Within PBEsol, CaLaPd$_4$As$_4$ (space group C2/m) is found to have a volume of 19 Å³ per atom.
Within PBEsol, Pb2CuH6 (space group I4/mmm) is found to have a volume of 11 Å³ per atom.
Be$_{12}$Ta (space group I4/mmm) (+4.5% biaxial strain in the (100) plane) was studied in PBEsol, where its volume equals 9 Å³ per atom.
Within r2SCAN, In$_2$Ga$_2$AsSb$_3$ (space group Imm2) (at 0.5 GPa) is found to have a volume of 26 Å³ per atom.
TiN (space group P-6m2) was studied in PET-OMat-S (machine-learned potential), where its volume equals 10 Å³ per atom. As measured, TiN (Fm-3m) has a volume of 9.51 Å³/atom (diffraction).
Within PBE+D3(BJ), MoAsBr (space group R3m) (at 0.5 GPa) is found to have a volume of 20 Å³ per atom.
4H-SiC (+1.6% biaxial strain in the (0001) plane) was studied in PBE, where its volume equals 11 Å³ per atom. In the lab, unstrained SiC (R3m) shows a volume of 10.33 Å³/atom (diffraction).
Within r²SCAN+rVV10, t-Se (-2.25% uniaxial strain along [11-20]) (remark: doubtful: it relaxed to a cell whose proportions differ from the given one's by over 8%) is found to have a volume of 27 Å³ per atom. When unstrained Se (P3121) is measured, the volume is 27.26 Å³/atom (diffraction).
half-Heusler MgCuSb (-0.75% biaxial strain in the (001) plane) was studied in PET-MAD-S 1.6 (machine-learned potential), where its volume equals 19 Å³ per atom. In the lab, unstrained MgCuSb (F-43m) shows a volume of 19.55 Å³/atom (diffraction).
ScMg$_2$ (space group I4$_1$/amd) was studied in PBE, where its volume equals 23 Å³ per atom.
Within PBE, MoMn$_3$O$_8$ (space group P2/m) is found to have a volume of 10 Å³ per atom.
CaSnTi$_2$O$_6$ (space group P4/mmm) was studied in PBEsol+U, where its volume equals 12 Å³ per atom.